Crystal  Symmetry  Case  Method  Remark  Result  experiment
cubic VNaCs₂Cl₆  No. 225  -  DFT-r2SCAN  -  density of states within about 0.2 eV of the Fermi level 0.769 states/eV per atom; spin polarisation near the Fermi level 100 %; largest spin moment on one atom 1.922 μB  -
NiAs-type PtSn  P63/mmc  -2.4% biaxial strain in the (0001) plane  optB88-vdW  -  density of states within about 0.2 eV of the Fermi level 0.437 states/eV per atom; mean Fermi velocity 8.144 10⁵ m/s; energy relative to the unstrained cell 18.32 meV/atom; mean in-plane stress, positive in tension -5.814 GPa  -
hexagonal Sc₂Ge  No. 194  -  DFT-r2SCAN  -  density of states within about 0.2 eV of the Fermi level 1.257 states/eV per atom; shear modulus (Hill average) 34.74 GPa; Young's modulus (Hill average) 91.83 GPa; elastic constant C11 130.9 GPa; elastic constant C12 99.29 GPa; elastic constant C13 40.69 GPa  -
hexagonal WC  No. 187  +2.25% biaxial strain in the (10-10) plane  DFT-PBE  -  density of states within about 0.2 eV of the Fermi level 0.133 states/eV per atom; Drude plasma energy (mean over directions) 2.949 eV; resistivity times mean free path, ρλ (mean over directions) 31.70 10⁻¹⁶ Ω m²; energy relative to the unstrained cell 27.64 meV/atom; mean in-plane stress, positive in tension 18.14 GPa  -
tetragonal Ti₂HfN₃  No. 139  -  PW91  -  density of states within about 0.2 eV of the Fermi level 0.373 states/eV per atom  -
CaF2-type Ga₂Pt  -  +2% biaxial strain in the (110) plane  DFT-PBEsol  -  density of states within about 0.2 eV of the Fermi level 0.391 states/eV per atom; mean Fermi velocity 10.10 10⁵ m/s; Drude plasma energy (mean over directions) 8.176 eV; resistivity times mean free path, ρλ (mean over directions) 8.136 10⁻¹⁶ Ω m²; mean in-plane stress, positive in tension 1.852 GPa  -
trigonal NbTaC  No. 156  -  DFT-r2SCAN  -  density of states within about 0.2 eV of the Fermi level 0.244 states/eV per atom; mean Fermi velocity 4.095 10⁵ m/s; shear modulus (Hill average) 131.3 GPa; Young's modulus (Hill average) 335.7 GPa; elastic constant C11 461.1 GPa; elastic constant C12 161.2 GPa  -
ε-TiH₂  No. 139  -  DFT-r2SCAN  -  density of states within about 0.2 eV of the Fermi level 0.322 states/eV per atom; mean Fermi velocity 2.860 10⁵ m/s; Drude plasma energy (mean over directions) 3.256 eV; Drude plasma energy (in the basal plane) 3.181 eV; Drude plasma energy (along c) 3.401 eV; resistivity times mean free path, ρλ (mean over directions) 16.09 10⁻¹⁶ Ω m²  -
alpha-LaC₂  -  +2.4% biaxial strain in the (001) plane  DFT (LDA)  -  density of states within about 0.2 eV of the Fermi level 0.341 states/eV per atom; mean Fermi velocity 7.302 10⁵ m/s; energy relative to the unstrained cell 11.56 meV/atom; mean in-plane stress, positive in tension 5.247 GPa  -
Au2Na  Fd-3m  on the lattice of Au2Pb  DFT-PBEsol  -  density of states within about 0.2 eV of the Fermi level 0.246 states/eV per atom  -
LaZn  Pm-3m  -  DFT-PBEsol  -  density of states within about 0.2 eV of the Fermi level 0.994 states/eV per atom; mean Fermi velocity 4.447 10⁵ m/s; shear modulus (Hill average) 27.05 GPa; Young's modulus (Hill average) 69.41 GPa; elastic constant C11 73.67 GPa; elastic constant C12 43.15 GPa  -
Ba  Fm-3m  -  DFT-PBEsol  -  density of states within about 0.2 eV of the Fermi level 1.650 states/eV per atom; mean Fermi velocity 3.168 10⁵ m/s; shear modulus (Hill average) 4.76 GPa; Young's modulus (Hill average) 12.02 GPa; elastic constant C11 10.00 GPa; elastic constant C12 7.58 GPa  Ba (Im-3m): Young's modulus 12.65 GPa (polycrystal, 298 K); Ba (bcc, Im-3m): shear modulus 4.9 GPa
δ-SnAu  -  +0.8% biaxial strain in the (11-20) plane  DFT-r2SCAN  -  density of states within about 0.2 eV of the Fermi level 0.320 states/eV per atom; mean Fermi velocity 11.88 10⁵ m/s; Drude plasma energy (mean over directions) 7.397 eV; resistivity times mean free path, ρλ (mean over directions) 11.25 10⁻¹⁶ Ω m²; energy relative to the unstrained cell 1.028 meV/atom; mean in-plane stress, positive in tension 0.816 GPa  -
rutile RhO₂  -  on the lattice of IrO2  DFT-PBEsol  -  density of states within about 0.2 eV of the Fermi level 0.620 states/eV per atom; Drude plasma energy (mean over directions) 3.651 eV; Drude plasma energy (in the basal plane) 3.783 eV; Drude plasma energy (along c) 3.372 eV; resistivity times mean free path, ρλ (mean over directions) 11.23 10⁻¹⁶ Ω m²; resistivity times mean free path, ρλ (in the basal plane) 10.97 10⁻¹⁶ Ω m²  -
orthorhombic MoNb  No. 67  -  DFT-PBEsol  -  density of states within about 0.2 eV of the Fermi level 0.638 states/eV per atom; mean Fermi velocity 6.544 10⁵ m/s; shear modulus (Hill average) 87.34 GPa; Young's modulus (Hill average) 232.2 GPa; Drude plasma energy (mean over directions) 7.608 eV; resistivity times mean free path, ρλ (mean over directions) 6.814 10⁻¹⁶ Ω m²  -
trigonal WZrN  No. 156  -  DFT-r2SCAN  -  density of states within about 0.2 eV of the Fermi level 0.321 states/eV per atom; mean Fermi velocity 6.300 10⁵ m/s; Drude plasma energy (mean over directions) 5.066 eV; Drude plasma energy (in the basal plane) 4.833 eV; Drude plasma energy (along c) 5.501 eV; resistivity times mean free path, ρλ (mean over directions) 13.10 10⁻¹⁶ Ω m²  -
rhombohedral MoSiC₂  No. 160  -  DFT-PBEsol  -  density of states within about 0.2 eV of the Fermi level 0.389 states/eV per atom; mean Fermi velocity 3.107 10⁵ m/s; shear modulus (Hill average) 98.39 GPa; Young's modulus (Hill average) 257.4 GPa; elastic constant C11 389.9 GPa; elastic constant C12 156.9 GPa  -
alpha-Al  -  -  AM05  -  density of states within about 0.2 eV of the Fermi level 0.389 states/eV per atom; mean Fermi velocity 14.88 10⁵ m/s; Drude plasma energy (mean over directions) 12.39 eV; resistivity times mean free path, ρλ (mean over directions) 5.077 10⁻¹⁶ Ω m²  plasma energy 14.75 eV (fcc, optical), product of resistivity and mean free path 7.6 10⁻¹⁶ Ω m² (single crystal, by Fuchs' model, residual resistivity against thickness)
cubic SnPt₂Y  No. 225  -  DFT (LDA)  -  density of states within about 0.2 eV of the Fermi level 0.495 states/eV per atom; mean Fermi velocity 7.276 10⁵ m/s  -
trigonal InPd₂Au  No. 164  on the lattice of AuAg2In  DFT-PBE  -  density of states within about 0.2 eV of the Fermi level 0.522 states/eV per atom; mean Fermi velocity 5.663 10⁵ m/s  -
B2 CuPd  -  +2.4% biaxial strain in the (001) plane  DFT-r2SCAN  doubtful  density of states within about 0.2 eV of the Fermi level 0.596 states/eV per atom  -
Lu  P63/mmc  +2% biaxial strain in the (0001) plane  DFT-PBE  -  density of states within about 0.2 eV of the Fermi level 1.713 states/eV per atom; mean Fermi velocity 2.965 10⁵ m/s; energy relative to the unstrained cell 7.679 meV/atom; mean in-plane stress, positive in tension 2.111 GPa  -
InPd2Sb  P-6m2  on the lattice of InCu2Sb  DFT-PBEsol  -  density of states within about 0.2 eV of the Fermi level 0.410 states/eV per atom; mean Fermi velocity 8.978 10⁵ m/s; Drude plasma energy (mean over directions) 7.294 eV; Drude plasma energy (in the basal plane) 8.227 eV; Drude plasma energy (along c) 4.922 eV; resistivity times mean free path, ρλ (mean over directions) 9.047 10⁻¹⁶ Ω m²  -
ZrNb2CN2  I4/mmm  -  DFT (LDA)  -  density of states within about 0.2 eV of the Fermi level 0.390 states/eV per atom  -
cubic Pd  No. 225  +3.38% shear strain between [110] and [001]  DFT-r2SCAN  -  density of states within about 0.2 eV of the Fermi level 2.005 states/eV per atom; mean Fermi velocity 2.976 10⁵ m/s; Drude plasma energy (mean over directions) 7.369 eV; resistivity times mean free path, ρλ (mean over directions) 4.441 10⁻¹⁶ Ω m²; energy relative to the unstrained cell 3.089 meV/atom; shear stress 2.132 GPa  unstrained Pd (Fm-3m): plasma energy 5.46 eV (Drude fit by eye to infrared optical constants)
diamond-cubic Ge  -  -1.5% biaxial strain in the (001) plane  DFT-PBEsol  -  density of states within about 0.2 eV of the Fermi level 0.017 states/eV per atom; shear modulus (Hill average) 49.21 GPa; Young's modulus (Hill average) 120.9 GPa; energy relative to the unstrained cell 4.406 meV/atom; mean in-plane stress, positive in tension -2.009 GPa; Poisson's ratio (Hill average) 0.229  unstrained Ge (Fd-3m): shear modulus 54.6 GPa, Young's modulus 131.9 GPa (298 K), Poisson's ratio 0.28
alpha-Sn  No. 227  +1.6% biaxial strain in the (110) plane  DFT-r2SCAN  -  density of states within about 0.2 eV of the Fermi level 0.043 states/eV per atom; energy relative to the unstrained cell 4.844 meV/atom; mean in-plane stress, positive in tension 1.327 GPa  -
Ni2Ga3  P-3m1  -1% biaxial strain in the (0001) plane  DFT-r2SCAN  -  density of states within about 0.2 eV of the Fermi level 0.252 states/eV per atom; Drude plasma energy (mean over directions) 5.552 eV; Drude plasma energy (in the basal plane) 5.980 eV; Drude plasma energy (along c) 4.579 eV; resistivity times mean free path, ρλ (mean over directions) 13.35 10⁻¹⁶ Ω m²; resistivity times mean free path, ρλ (in the basal plane) 11.65 10⁻¹⁶ Ω m²  -
hexagonal NiPtRu₂  No. 187  -  DFT-PBEsol  doubtful: the average over energy may be far from the value at the Fermi level itself, and can even change the other way  density of states within about 0.2 eV of the Fermi level 1.248 states/eV per atom  -
TiZrC2  I41/amd  on the lattice of HfZrC2  DFT-PBEsol  -  density of states within about 0.2 eV of the Fermi level 0.161 states/eV per atom  -
HfZrN2  R3m  -  rVV10  -  density of states within about 0.2 eV of the Fermi level 0.356 states/eV per atom; mean Fermi velocity 6.070 10⁵ m/s  -
MgCu2-type Al₂Sr  -  -  vdW-DF2  -  density of states within about 0.2 eV of the Fermi level 0.485 states/eV per atom  -